PET-OMat-S (machine-learned potential) run on MoRuSi (P-62m, hexagonal) finished: lowest zone-center optical phonon frequency (negative if imaginary) = 91.25 cm^-1
SevenNet-l3i5+D3(BJ) (machine-learned potential) run on ScSbSe2Te (R3m) finished: lowest zone-center optical phonon frequency (negative if imaginary) = 55.42 cm^-1
GFN1-xTB (tight binding) run on zinc-blende SiSn, biaxial ε∥ = -4.5%, (111) plane finished: lowest zone-center optical phonon frequency (negative if imaginary) = 374.7 cm^-1
PET-OMat-S (machine-learned potential) run on TiWAs2 (Imm2), +1% biaxial strain in the (010) plane, other dimensions held finished: lowest zone-center optical phonon frequency (negative if imaginary) = 135.0 cm^-1
rigid-ion Morse (force field) run on tetragonal germanium(IV) oxide, at 9 gigapascals finished: lowest zone-center optical phonon frequency (negative if imaginary) = 227.8 cm^-1
PBE run on beta-lithium aluminide (Fd-3m, cubic), biaxial ε∥ = +1%, (111) plane finished: lowest zone-center optical phonon frequency (negative if imaginary) = 261.4 cm^-1
GFN1-xTB (tight binding) run on niobium(IV) selenide, nanosheet, uniaxial strain of +0.5% in the sheet plane, transverse to the shortest primitive vector finished: lowest zone-center optical phonon frequency (negative if imaginary) = 110.1 cm^-1
PBEsol run on rock-salt potassium fluoride, uniaxial strain ε = +1.5% along [111] finished: lowest zone-center optical phonon frequency (negative if imaginary) = 179.9 cm^-1, relative permittivity εr (electronic contribution, averaged over directions) = 2.016, n∞ (orientational average) = 1.420, optical birefringence (extraordinary minus ordinary) = 0.004; vs experiment: unstrained KF (Fm-3m): electronic permittivity = 1.85, refractive index = 1.362 (at 589 nm)